First-principles data

With r2SCAN+rVV10, we obtain for MgRh3Sb4 (P63/mmc) (no spin) a computed band gap Eg of 0.0 eV. Calculations on Ag₅Fe₃F₁₄ (silver iron fluoride) (R-3m) with r2SCAN yield a computed band gap Eg of 0.7 eV. With HSE06, we obtain for Mo₂SiO₅ (I4₁/amd) a computed band gap Eg of 2.4 eV. With r2SCAN, we obtain for LaMnNi₂ intermetallic (R-3m) a computed band gap Eg of 0.0 eV. With r2SCAN, we obtain for cubic pyrochlore cadmium niobate a computed band gap Eg of 2.6 eV. With r2SCAN+rVV10, we obtain for HfTi₂Nb₆WSe₁₆ (P-6m2) a computed band gap Eg of 0.0 eV. With r2SCAN, we obtain for wurtzite indium mononitride (P6₃mc) (non-spin-polarized) a computed band gap Eg of 0.1 eV. Experimentally, InN (P63mc) has a band gap of 0.72 eV. Calculations on potassium monoferrite (KFeO₂) (R3) with HSE06 yield a computed band gap Eg of 3.6 eV. Calculations on vanadyl molybdate (VMoO₅) (Pmn2₁) with HSE06 yield a computed band gap Eg of 1.6 eV. Experimentally, VMoO5 (P4/n) has a band gap of 1.6 eV (photoacoustic spectroscopy). With r2SCAN+U, we obtain for Mg₅MnV₂O₈ (magnesium manganese vanadium oxide) (Pm) a computed band gap Eg of 2.1 eV. With r2SCAN+rVV10, we obtain for Cu₅Te₂F (P2₁/c) a computed band gap Eg of 0.0 eV. Calculations on oxovanadium(V) phosphate (VO(PO₄)) (P4/n) with r2SCAN+rVV10 yield a computed band gap Eg of 2.3 eV. Calculations on WReC (P63mc) with HSE06 yield a computed band gap Eg of 0.0 eV. With HSE06, we obtain for CuAuSe₂ (copper gold selenide) (C2/m) a computed band gap Eg of 0.0 eV. Calculations on divanadium pentoxide (V₂O₅) (C2/m) with GW (G0W0 from r2SCAN) yield a computed band gap Eg of 2.9 eV. In experiments on V2O5 (layered bulk V2O5, Pmmn), the optical gap is 2.35 eV (optical measurement from earlier literature). With HSE06, we obtain for RbLi(NO₃)₂ (P2₁) a computed band gap Eg of 5.3 eV. Calculations on ZnScGaZrN4 (P3m1) with HSE06 yield a computed band gap Eg of 2.2 eV. Calculations on Ba₅GeN₂ (Pm) with r2SCAN yield a computed band gap Eg of 0.0 eV. Calculations on PtCu₂P₂ (platinum copper phosphide) (Cmcm) (non-spin-polarized) with r2SCAN+rVV10 yield a computed band gap Eg of 0.0 eV. Calculations on BeB9O13(OH)3 (P1) with HSE06 yield a computed band gap Eg of 9.6 eV. Calculations on CoMnF₆ (cobalt manganese fluoride) (P2/c) with r2SCAN+U yield a computed band gap Eg of 0.8 eV. Calculations on Ta4CuC3 (P63/mmc) with r2SCAN yield a computed band gap Eg of 0.0 eV. Calculations on PrB₂O₄Cl (P-1) with HSE06 (remark: 4f levels left out) yield a computed band gap Eg of 6.6 eV. With r2SCAN+rVV10, we obtain for CuTaWO₇ (copper tantalum tungsten oxide) (P2₁) a computed band gap Eg of 0.0 eV.